DFT results

Ag2Ga2GeO6 in C2/m, no. 12 by HISS -> calculated band gap 3.33 eV
Ge2SiN4 in Imma, no. 74, (001)-plane biaxial strain: -1.5% by PBE0 -> calculated band gap 4.35 eV
LuO2 in P-1, no. 2 by hybrid DFT (HSE06) -> calculated band gap 0.00 eV
InTaSe4 in P2/c, no. 13, uniaxial [100] strain of +2%, laterally clamped by mBEEF -> calculated band gap 0.00 eV
ordered In0.5Al0.5P in R3m, no. 160, (11-20)-plane biaxial strain: +2% by DFT (r2SCAN) -> calculated band gap 1.46 eV; vs experimental value: In0.5Al0.5P (alloy, F-43m): smallest direct gap = 2.61 eV (film, 6e+17 carriers per cm³, p-type cladding layer in laser structure, photoreflectance)
ordered PtS0.5Se0.5 in P-4m2, no. 115, uniaxial [110] strain of -3%, laterally clamped by SG4 -> calculated band gap 0.27 eV
MgTe in Cm, no. 8 by hybrid DFT (HSE06) -> calculated band gap 3.27 eV; vs experimental value: MgTe (F-43m): band gap = 3.67 eV (2 K)
half-Heusler LiZnAs in F-43m by hybrid DFT (HSE06) -> calculated band gap 1.61 eV; vs experimental value: band gap = 1.51 eV
ordered Ta0.5Nb0.5N in Amm2, no. 38 by hybrid DFT (HSE06) -> calculated band gap 0.00 eV
CaPbMo2O8 in I-4, no. 82 by evGW@r²SCAN -> calculated band gap 5.42 eV
Zr2ZnAl3 in R-3m by DFT (r2SCAN) -> calculated band gap 0.00 eV
Cu2Ga3 in P-3m1, +1.5% uniaxial strain along [0001] by LDA (VWN) -> calculated band gap 0.00 eV
ordered AlP0.2As0.2Sb0.6 in Imm2, no. 44, under an applied pressure of 2 GPa by evGW0@r²SCAN -> calculated band gap 1.68 eV
KNa2P in Fm-3m, no. 225 by optPBE-vdW -> calculated band gap 0.99 eV
ScPt2Al in P63/mmc, on the lattice of ScPt2Sn by hybrid DFT (HSE06) -> calculated band gap 0.00 eV
BaSr2Al4O9 in R-3m by hybrid DFT (HSE06) -> calculated band gap 5.23 eV